Computed values

crystal  space group  system  method  remark  result  experiment
TiVGe2Si2  F222, orthorhombic  -  PET-MAD-S 1.6 (machine-learned potential)  -  lowest optical phonon at the zone centre (negative if imaginary) 131.6 cm⁻¹  -
CaPtGa  Pnma, orthorhombic  -  r2SCAN+SOC  doubtful: it includes the strain energy of another functional's geometry  energy of formation -0.96 eV per atom  -
B20 chromium monosilicide  -  -  PW91  -  density of states within about 0.4 eV of the Fermi level 0.990 states/eV per atom  -
CdZnSSe  R3m, rhombohedral  neutral V_S, 28-atom simulation cell  HSE06@PBE  -  calculated widest gap near the Fermi level 2.659 eV; calculated gap between filled and empty levels 2.659 eV  Cd0.5Zn0.5S0.5Se0.5 (wurtzite, P63mc): band gap = 2.43 eV (film, 300 K, optical transmission)
SrPbHfTiO6  I-4, tetragonal  -  DFT (PBEsol)  -  volume 12.7 Å³ per atom  -
TaNb3N4  C2, monoclinic  -  DFT (PBEsol)  -  density of states within about 0.4 eV of the Fermi level 0.109 states/eV per atom  -
InGaAl2N4  I-4  (100) surface, 11.5 Å film  HSE06@PBE  -  calculated smallest direct gap 1.450 eV  -
MgCd2SeTe2  P3m1  As substituting for Te (next to 4 Cd), 1 in 8  r2SCAN meta-GGA  doubtful: the moment doesn't fit the electron count, so bands are partly filled on this k-mesh  net spin moment of the cell 0.554 μB; largest spin moment on one atom 0.104 μB  -
SiH  P-3m1, trigonal  2D sheet, number of layers: 2  PBEsol+D3  -  calculated band gap 2.06 eV  -
HfTiS2Se2  Pm, monoclinic  Bi_Se (next to 1 Hf and 2 Ti), 1 of 8 replaced  DFT (PBEsol)  doubtful: it includes the strain energy of another functional's geometry  substitution energy 2.00 eV  -
hafnon (hafnium(IV) silicate)  -  -  DFT (PBE)  doubtful: it includes the strain energy of another functional's geometry  energy of formation -3.20 eV per atom  formation enthalpy = -2050.6 kJ/mol (hafnon (zircon structure), 298 K, drop solution calorimetry)
Zr3Ge3N8  C2, monoclinic  Ga_Ge (site 2 of 2), 1 of 6 replaced  DFT-LDA  -  net spin moment of the cell 0.937 μB; largest spin moment on one atom 0.070 μB  -
GaAl3As3Sb  Cm  (010) surface, 10.2 Å film  DFT-LDA  -  electron affinity 4.68 eV  -
TiCoNiAl  P4mm  -  r2SCAN meta-GGA  -  density of states within about 0.2 eV of the Fermi level 0.885 states/eV per atom; mean Fermi velocity 2.745 10⁵ m/s  -
AuCuSn2  P-3m1  (11-20) surface, 4.2 Å film  DFT (PBEsol)  -  surface energy 0.83 J/m²  -
Pt3Al  I4/mcm  (101) surface, 8.9 Å film  PET-MAD-S 1.6 (machine-learned potential)  -  surface energy 1.71 J/m²  -
(110) ScAlN2 surface  P4/mmm, tetragonal  8.6 Å thick film  HSEsol  -  calculated band gap 2.55 eV  -
VOCl  Pmmn  Co substituting for V, 25% Co  rev-vdW-DF2  -  lattice constant a 3.324 Å; lattice constant b 3.736 Å; lattice constant c 7.697 Å; mean distance from the doped site to its 6 nearest neighbours 2.227 Å; change in volume per atom -1.566 %  -
In2SeS  P6_3mc, hexagonal  2D sheet, number of layers: 2  r2SCAN+D3(BJ)  doubtful  ionization potential 6.28 eV  -
Ta2NbCN2  Amm2, orthorhombic  -  DFT (PBEsol)  doubtful: it includes the strain energy of another functional's geometry  energy of formation -1.17 eV per atom  -
GaSe  -  neutral Se vacancy in a sheet, 64-atom cell  DFT (PBE)  -  ionization potential 5.51 eV  -
ScAgGe  P-62m, hexagonal  -  DFT (PBEsol)  -  volume 17.8 Å³ per atom  -
MnRhP4  P2/m, monoclinic  -  MACE-MPA-0 (machine-learned potential)  -  shear modulus (Hill average) 109.1 GPa; Young's modulus (Hill average) 270.5 GPa; Poisson's ratio (Hill average) 0.240; longitudinal speed of sound in a polycrystal 7.554 km/s; transverse speed of sound in a polycrystal 4.420 km/s; elastic Debye temperature 605.9 K  -
β-InSe  P63/mmc  sheet, 2 layers  HSE06+D3(BJ)-ATM  -  electron affinity 4.29 eV  InSe (layered, R3m): electron affinity = 4.45 eV (few layers)